Simulation summary

## Cu2Ir (Cmcm, #63)
MACE-MPA-0 (machine-learned potential) results
lowest optical phonon at the zone centre (negative if imaginary): 83.58 cm⁻¹

## InWN3 (P21/m, #11)
GGA-PBEsol results
bulk modulus: 93 GPa

## Cd5ZnS3Se3 (R3, #146)
r²SCAN results
hole mass (harmonic mean over directions): 0.343 m_e

## cesium sodium iron chloride double perovskite
mBEEF results
volume: 28.7 Å³ per atom
experiment: volume 27.64 Å³/atom (300 K, diffraction)

## Mo2Sn3Pb (Fmm2)
rSCAN results
density of states within about 0.2 eV of the Fermi level: 0.452 states/eV per atom

## PbZn3S4 (I-42m, #121)
LDA results
electron effective mass: 0.41 electron masses

## InGaTe3 (Cmc21, #36), +4.5% [100] uniaxial strain
PBEsol+D3 results
remark: doubtful: the gap is so narrow that the bands may be crossed or inverted
calculated smallest direct gap: 0.369 eV

## KAgH3 (I4/mmm, #139)
HSE06 results
density: 3.420 g/cm³
mean distance to the nearest neighbour: 1.935 Å
lattice constant a: 5.765 Å
lattice constant c: 8.764 Å
mean distance from Ag to its 2 nearest neighbours: 1.696 Å